Compound; Space group; Method; Volume [Å³/atom]; measured
C16H24CaN6O10S4; P-1; r2SCAN+rVV10; 10.1; -
K3Au5Pb; Imma; r²SCAN; 26.5; -
RbAgBr6; P-1; r2SCAN+rVV10; 34.8; -
HfFe4Cu; F-43m; r²SCAN; 13.4; -
C11H14O3S2; P2_1; r2SCAN+rVV10; 9.7; -
MoSi2-type TaNi2; -; r²SCAN; 12.9; volume 13.11 Å³/atom (diffraction)
Cs2TeOF4; Cmcm; r²SCAN; 21.9; volume 21.96 Å³/atom (diffraction)
CaNpTiO6; P-31c; r²SCAN; 13.6; -
NaGaSiF6; P312; r²SCAN; 14.8; -
Sc2MgCu3; P-3m1; r²SCAN; 16.4; -
La2MgIr4Ga3; P-4m2; r²SCAN; 19.2; -
K2PbNp3S8; R3m; r2SCAN+rVV10; 30.6; -
Fe13Ge3; Pm-3m; r²SCAN; 12.0; -
Hf2MoAg; P4/mmm; r²SCAN; 18.9; -
Sc2Rh5GeSi2; P4/mbm; r²SCAN; 15.0; -
Y3Zn11; Immm; r²SCAN; 17.4; -